Computed values

Q: What does PET-MAD-S 1.6 (machine-learned potential) give for LiNbO₃ (P2₁/c, No. 14) (-1.5% strain applied along the [010] axis)?
A: The strain energy per atom is 0.765 meV atom⁻¹ and the uniaxial stress (tension positive) is -1.353 GPa.

Q: What does DFT-PBE give for CuCo (P-3m1)?
A: The theoretical density is 8.845 g/cm3, the mean nearest-neighbor separation is 2.474 angstrom, the a is 2.524 angstrom, the cell length c is 8.335 angstrom and the average distance from the Cu site to its 12 nearest neighbors is 2.555 angstrom.

Task: estimate the GFN1-xTB (tight binding) result for 3C-SiC (F-43m) (-1% biaxial strain in the (111) plane).
Answer: cell volume per atom 11.1 Å^3/atom
In the lab, unstrained SiC (F-43m) shows a volume of 10.35 Å³/atom (diffraction).

Task: estimate the DFT-PBE result for Mg2CdZnO4 (P4/mmm) (+2% uniaxial strain along [110]).
Answer: mean lateral strain ε_lat -0.525 %

Q: What does DFT (r2SCAN) give for Mg₃Zn₂CdO₆ (Pm, No. 6) (-1.6% strain applied along the [010] axis)?
A: The a is 5.723 angstrom, the unit cell dimension b is 3.223 angstrom, the cell length c is 8.109 angstrom, the theoretical density is 4.576 g/cm3, the mean nearest-neighbor separation is 1.982 angstrom and the minimum distance from Mg to its nearest neighbors is 1.945 angstrom.

Task: estimate the DFT (r2SCAN) result for ordered MnSe₀.₅Te₀.₅ (P-6m2, No. 187).
Answer: maximum site-projected spin moment 4.299 Bohr magnetons

Task: estimate the GW (G₀W₀@PBE) result for 2H delafossite CuAlO₂ ((0001) biaxial strain, ε = -1.2%).
Answer: calculated Eg (direct) 3.423 eV

Task: estimate the DFT (LDA) result for Fe₂CoPd (P4/mmm, No. 123).
Answer: magnetic moment 1.84 μB per atom

Q: What does DFT-PBE give for zinc-blende Si₀.₅Ge₀.₅?
A: The cell volume per atom is 21.9 Å^3/atom.

Task: estimate the PET-OMat-S (machine-learned potential) result for ordered YNi₄Ga₀.₅Al₀.₅ (Cmmm, No. 65) ((010) biaxial strain, ε = -0.5%).
Answer: strain energy per atom 0.586 meV atom⁻¹ and average in-plane stress (tensile positive) -1.365 GPa

Task: estimate the PBE+U result for K₂La₂V₃O₁₀ (I4/mmm, No. 139).
Answer: a 3.959 angstrom and cell length c 28.91 angstrom

Q: What does DFT-PBEsol give for Rb2PtCl4 (P4/mmm)?
A: The cell volume per atom is 32.1 Å^3/atom.

Q: What does DFT (LDA) give for hcp Cu (P6₃/mmc, No. 194)?
A: The near-Fermi-level density of states (DOS, window half-width ≈ 0.2 eV) is 0.313 states/eV per atom and the ⟨vF⟩ is 9.901 10⁵ m/s.

Task: estimate the DFT-PBEsol result for ordered Ba₀.₅Sr₀.₅Pd₂Sb₂ (C2/m, No. 12) (remark: doubtful: it includes the strain energy of another functional's geometry).
Answer: formation energy -0.78 eV/atom

Q: What does DFT (r2SCAN) give for MgAl (R-3m, No. 166) (-3% strain applied along the [1-100] axis)?
A: The near-Fermi-level density of states (DOS, window half-width ≈ 0.2 eV) is 0.403 states/eV per atom, the ⟨vF⟩ is 11.94 10⁵ m/s, the strain energy per atom is 4.405 meV atom⁻¹ and the uniaxial stress (tension positive) is -2.662 GPa.

Q: What does hybrid DFT (HSE06) give for ordered Mo₀.₂₅W₀.₇₅S₂ (R3m, No. 160) ((0001) biaxial strain, ε = -1.5%)?
A: The calculated E_gap is 1.50 eV.
Experimentally, Mo0.25W0.75S2 (R3m) has an optical gap of 1.9 eV (nanostructure, 1 layer, 295 K, reflectance contrast).

Task: estimate the GW (G₀W₀@PBE) result for RbF (Fm-3m, No. 225) (+2% [110] uniaxial strain, lateral dimensions fixed).
Answer: calculated Eg (direct) 9.421 eV
In experiments on unstrained RbF (NaCl structure, Fm-3m), the band gap is 10.3 eV.

Task: estimate the SCAN result for CaF2-type CoSi₂ (at 6 GPa).
Answer: near-Fermi-level density of states (DOS, window half-width ≈ 0.2 eV) 0.308 states/eV per atom and ⟨vF⟩ 8.153 10⁵ m/s

Task: estimate the SevenNet-0 (machine-learned potential) result for Ag₄TiSe₂S₂ (P-42₁m, No. 113).
Answer: formation energy -0.46 eV/atom

Task: estimate the PET-OMat-S (machine-learned potential) result for HfTaAlC (P-3m1, No. 164).
Answer: cell volume per atom 15.6 Å^3/atom

Task: estimate the r2SCAN0 result for orthorhombic perovskite BaTiO₃ (+3% strain applied along the [010] axis).
Answer: calculated Eg (direct) 5.442 eV
Measurements on unstrained BaTiO3 (tetragonal, P4mm) find a smallest direct gap of 3.05 eV (single crystal, 298 K, from k^2 extrapolation, optical absorption edge).

Q: What does DFT (LDA) give for a two-dimensional (2D) nanosheet of ordered Sn₀.₅Ge₀.₅Se₀.₂₅Te₀.₇₅ (in-plane εxx = εyy = -0.8%)?
A: The calculated Eg (direct) is 0.258 eV.

Task: estimate the AM05 result for GeZr2SiO8 (Imm2) (remark: doubtful: it includes the strain energy of another functional's geometry).
Answer: E − E(Cmm2 order, 60% unlike pairs) 1.358 meV atom⁻¹

Task: estimate the DFT-PBE result for Na₂SeO (P-6m2, No. 187) (at 5 GPa).
Answer: volume change -13.11 %